Calculated properties

Compound & Symmetry & System & Method & Volume [Å³/atom] & observed \\
\hline
CuNa$_2$LiSe$_2$ & P$\bar{6}$m2 & +1% biaxial strain in the (0001) plane & PW91 & 21.0 & - \\
AuScGe & P6$_3$mc & at 15 GPa & PET-MAD-S 1.6 (machine-learned potential) & 16.6 & AuScGe (P63mc) at ambient pressure: volume 18.34 Å³/atom (diffraction) \\
zinc-blende gallium bismuthide & - & - & AM05 & 32.6 & - \\
Ga$_2$InSb$_3$ & Imm2 & at 1 GPa & DFT (PBEsol) & 29.9 & - \\